First-principles data

Within HSE06, ZrPbO4 [Cmmm] is found to have a calculated least direct gap of 2.52 eV.

cubic spinel zinc gallium oxide was studied in r2SCAN, where its calculated least direct gap equals 3.36 eV.

When ZnTe (F-43m) is measured, the band gap is 2.26 eV (298 K). zinc telluride was studied in HSE06, where its calculated least direct gap equals 2.32 eV.

Within r2SCANh, Li2Nb4O11 [C2/c] is found to have a calculated least direct gap of 4.21 eV, a calculated band gap with spin-orbit coupling of 3.94 eV, a density of 4.58 g/cm³ and an energy above competing phases of 47 meV/atom.

PbTeO3 [P21/m] was studied in r2SCAN+rVV10, where its calculated least direct gap equals 2.73 eV.

Within HSE06, cubic double perovskite strontium aluminum tantalate is found to have a calculated least direct gap of 5.24 eV.

Within HSE06, Cu3CsO2 [P-3m1] is found to have a calculated least direct gap of 3.00 eV and a calculated band gap with spin-orbit coupling of 2.70 eV.

CaSn3S4 [Pm] was studied in r2SCAN+rVV10, where its calculated least direct gap equals 0.71 eV.

BeAl2SiN4 [Pc] was studied in HSE06, where its calculated least direct gap equals 6.53 eV.

Measurements on AgGaSnSe4 (tetragonal) find a band gap of 1.7 eV. AgGaSnSe4 [I-4] was studied in HSE06, where its calculated least direct gap equals 1.83 eV and its calculated band gap with spin-orbit coupling equals 1.71 eV.

Within HSE06, InAsSe [Pnma] is found to have a calculated least direct gap of 1.27 eV.

Within HSE06, ZrSnTe4 [Cmc21] is found to have a calculated least direct gap of 0.59 eV.

SnTeS [P2_1/c] was studied in HSE06, where its calculated least direct gap equals 1.69 eV.

Experimentally, BaCu2SnS4 (P3121) has a band gap of 1.88 eV (UV-vis diffuse reflectance). Within HSE06, barium copper tin sulfide [P3_121] is found to have a calculated least direct gap of 1.64 eV and a calculated band gap with spin-orbit coupling of 1.63 eV.

Experimentally, Mg3BN3 (P63/mmc) has a density of 2.39 g/cm³ (hexagonal, Mg3BN3(I), low-pressure phase). Within r2SCANh, low-pressure magnesium boronitride is found to have a calculated least direct gap of 2.51 eV, a density of 2.42 g/cm³ and an energy above competing phases of 19 meV/atom.

Within HSE06, Mo5GdO8 [P2_1/c] is found to have a calculated least direct gap of 0.49 eV.

Within HSE06, Al2SiTe [P-3m1] is found to have a calculated least direct gap of 0.68 eV and a calculated band gap with spin-orbit coupling of 0.45 eV.

Within HSE06, ordered ZnSe0.75S0.25 [P-43m] is found to have a calculated least direct gap of 2.64 eV and a calculated band gap with spin-orbit coupling of 2.53 eV.

Within HSE06, TiLu2O5 [Pnma] is found to have a calculated least direct gap of 5.25 eV.

Within HSE06, gallium germanium telluride [R-3m] is found to have a calculated least direct gap of 0.89 eV and a calculated band gap with spin-orbit coupling of 0.80 eV.

Zr3PbO7 [P2_1/m] was studied in HSE06, where its calculated least direct gap equals 4.57 eV and its calculated band gap with spin-orbit coupling equals 3.97 eV.

HgAg2SiSe4 [Pmn2_1] was studied in HSE06, where its calculated least direct gap equals 1.03 eV and its calculated band gap with spin-orbit coupling equals 1.01 eV.

Li2TeCl6 [P-31m] was studied in HSE06, where its calculated least direct gap equals 3.47 eV.

Within HSE06, AgCdGaTe3 [C2221] is found to have a calculated least direct gap of 1.29 eV and a calculated band gap with spin-orbit coupling of 1.04 eV.